## La1 Zn1 (Pm-3m, no. 221), -1.5% (110) biaxial strain, out-of-plane dimension fixed
DFT-PBEsol results
electronic density of states near the Fermi level (within about 0.2 eV): 0.977 states/eV per atom
avg. Fermi velocity v_F: 4.587 10⁵ m/s
intraband plasma frequency ω_p (isotropic average): 5.272 eV
ρ × λ (directional average): 10.22 10⁻¹⁶ Ω m²
elastic strain energy: 4.585 meV/atom
average in-plane normal stress (+ tensile, − compressive): -2.074 GPa

## Ge1 Ti1 Y1 (P4/nmm, no. 129)
DFT-r2SCAN results
remark: doubtful: the average over energy may be far from the value at the Fermi level itself, and can even change the other way
electronic density of states near the Fermi level (within about 0.2 eV): 0.921 states/eV per atom

## Cu1 Mo1 (P4/mmm, no. 123), in the unit cell of AuCu
DFT-r2SCAN results
electronic density of states near the Fermi level (within about 0.2 eV): 0.630 states/eV per atom
avg. Fermi velocity v_F: 5.585 10⁵ m/s
intraband plasma frequency ω_p (isotropic average): 6.304 eV
basal-plane Drude plasma energy ħω_p: 6.946 eV
c-axis Drude plasma frequency: 4.765 eV
ρ × λ (directional average): 7.576 10⁻¹⁶ Ω m²

## TiMoN (I41md), on the lattice of TiMoC
DFT-r2SCAN results
electronic density of states near the Fermi level (within about 0.2 eV): 0.850 states/eV per atom
intraband plasma frequency ω_p (isotropic average): 3.643 eV
basal-plane Drude plasma energy ħω_p: 3.956 eV
c-axis Drude plasma frequency: 2.917 eV
ρ × λ (directional average): 10.53 10⁻¹⁶ Ω m²
in-plane ρλ product: 8.956 10⁻¹⁶ Ω m²

## bcc tantalum, P = 3 GPa
optB88-vdW results
electronic density of states near the Fermi level (within about 0.2 eV): 1.350 states/eV per atom
avg. Fermi velocity v_F: 5.987 10⁵ m/s
intraband plasma frequency ω_p (isotropic average): 9.023 eV
ρ × λ (directional average): 4.132 10⁻¹⁶ Ω m²
lab value: Ta (Im-3m) at ambient pressure: plasma energy 6.2 eV

## A15 V3Si (Pm-3n)
PBE+rVV10L results
electronic density of states near the Fermi level (within about 0.2 eV): 1.506 states/eV per atom

## cubic Laves phase CaPd2
DFT-PBEsol results
electronic density of states near the Fermi level (within about 0.2 eV): 0.579 states/eV per atom
Voigt–Reuss–Hill shear modulus: 43.74 GPa
VRH Young's modulus: 115.8 GPa
elastic stiffness constant C11: 153.1 GPa
elastic stiffness constant C12: 87.31 GPa
elastic stiffness constant C44: 52.93 GPa

## Hf1 Si2 Ti1 (P4/mmm, no. 123)
DFT-PBEsol results
electronic density of states near the Fermi level (within about 0.2 eV): 0.277 states/eV per atom
avg. Fermi velocity v_F: 3.267 10⁵ m/s
intraband plasma frequency ω_p (isotropic average): 2.319 eV
basal-plane Drude plasma energy ħω_p: 2.278 eV
c-axis Drude plasma frequency: 2.398 eV
ρ × λ (directional average): 36.16 10⁻¹⁶ Ω m²

## Be (beryllium) (P6_3/mmc, no. 194), +1.2% axial strain in the [0001] direction
optB88-vdW results
electronic density of states near the Fermi level (within about 0.2 eV): 0.057 states/eV per atom
intraband plasma frequency ω_p (isotropic average): 5.441 eV
basal-plane Drude plasma energy ħω_p: 5.806 eV
c-axis Drude plasma frequency: 4.626 eV
ρ × λ (directional average): 20.77 10⁻¹⁶ Ω m²
in-plane ρλ product: 18.78 10⁻¹⁶ Ω m²

## SrCd2Sb2 (P-3m1)
DFT-PBEsol results
remark: doubtful
electronic density of states near the Fermi level (within about 0.2 eV): 0.024 states/eV per atom

## Au2 Sn1 Y1 (Fm-3m, no. 225)
DFT (LDA) results
electronic density of states near the Fermi level (within about 0.2 eV): 0.307 states/eV per atom
avg. Fermi velocity v_F: 10.63 10⁵ m/s

## rock salt yttrium monoselenide (Fm-3m, no. 225)
DFT-PBEsol results
electronic density of states near the Fermi level (within about 0.2 eV): 0.495 states/eV per atom
avg. Fermi velocity v_F: 8.500 10⁵ m/s
intraband plasma frequency ω_p (isotropic average): 6.513 eV
ρ × λ (directional average): 10.47 10⁻¹⁶ Ω m²

## Hf1 N4 Nb1 Ti2 (P-6m2, no. 187), in the unit cell of HfZr2NbN4
DFT-r2SCAN results
electronic density of states near the Fermi level (within about 0.2 eV): 0.463 states/eV per atom

## face-centered tetragonal indium, P = 1 GPa
DFT-r2SCAN results
electronic density of states near the Fermi level (within about 0.2 eV): 0.414 states/eV per atom
avg. Fermi velocity v_F: 15.93 10⁵ m/s
intraband plasma frequency ω_p (isotropic average): 10.99 eV
basal-plane Drude plasma energy ħω_p: 11.17 eV
c-axis Drude plasma frequency: 10.63 eV
ρ × λ (directional average): 7.001 10⁻¹⁶ Ω m²
lab value: In (I4/mmm) at ambient pressure: plasma energy 10.9 eV (unrestricted Drude plus two-Lorentz fit)

## Y2C (diyttrium carbide) (R-3m, no. 166), ε_biax = -2% in the (0001) plane
DFT-r2SCAN results
electronic density of states near the Fermi level (within about 0.2 eV): 0.752 states/eV per atom
avg. Fermi velocity v_F: 2.548 10⁵ m/s
intraband plasma frequency ω_p (isotropic average): 2.611 eV
basal-plane Drude plasma energy ħω_p: 2.967 eV
c-axis Drude plasma frequency: 1.686 eV
ρ × λ (directional average): 19.47 10⁻¹⁶ Ω m²

## rhombohedral antimony
DFT-PBEsol results
remark: doubtful
electronic density of states near the Fermi level (within about 0.2 eV): 0.082 states/eV per atom
intraband plasma frequency ω_p (isotropic average): 2.496 eV

## L12 TaCo3 (Pm-3m, no. 221)
optB86b-vdW results
electronic density of states near the Fermi level (within about 0.2 eV): 0.953 states/eV per atom
avg. Fermi velocity v_F: 2.599 10⁵ m/s

## NbTa (Pm-3m)
DFT-r2SCAN results
electronic density of states near the Fermi level (within about 0.2 eV): 1.409 states/eV per atom
avg. Fermi velocity v_F: 5.562 10⁵ m/s
Voigt–Reuss–Hill shear modulus: 49.11 GPa
VRH Young's modulus: 135.6 GPa
elastic stiffness constant C11: 264.7 GPa
elastic stiffness constant C12: 151.5 GPa

## cubic antiperovskite La3AlN
DFT-r2SCAN results
electronic density of states near the Fermi level (within about 0.2 eV): 0.443 states/eV per atom
Voigt–Reuss–Hill shear modulus: 45.46 GPa
VRH Young's modulus: 111.9 GPa
elastic stiffness constant C11: 137.2 GPa
elastic stiffness constant C12: 35.08 GPa
elastic stiffness constant C44: 42.09 GPa

## hcp lanthanum (P6_3/mmc, no. 194), P = 4 GPa
DFT-r2SCAN results
electronic density of states near the Fermi level (within about 0.2 eV): 1.589 states/eV per atom
avg. Fermi velocity v_F: 3.841 10⁵ m/s
intraband plasma frequency ω_p (isotropic average): 5.636 eV
basal-plane Drude plasma energy ħω_p: 5.362 eV
c-axis Drude plasma frequency: 6.147 eV
ρ × λ (directional average): 8.306 10⁻¹⁶ Ω m²

## hexagonal close-packed zinc
DFT-PBEsol results
electronic density of states near the Fermi level (within about 0.2 eV): 0.187 states/eV per atom
avg. Fermi velocity v_F: 14.90 10⁵ m/s

## N2 Nb1 Ti1 (P4/nmm, no. 129)
DFT (LDA) results
electronic density of states near the Fermi level (within about 0.2 eV): 0.437 states/eV per atom

## Al5 Cu1 Mo1 W1 (P4/mmm, no. 123)
DFT-r2SCAN results
electronic density of states near the Fermi level (within about 0.2 eV): 0.094 states/eV per atom
Voigt–Reuss–Hill shear modulus: 115.0 GPa
VRH Young's modulus: 279.3 GPa
elastic stiffness constant C11: 274.2 GPa
elastic stiffness constant C12: 145.1 GPa
elastic stiffness constant C13: 74.91 GPa

## rock salt tantalum carbide, P = 12 GPa
DFT-PBE results
electronic density of states near the Fermi level (within about 0.2 eV): 0.296 states/eV per atom
avg. Fermi velocity v_F: 9.977 10⁵ m/s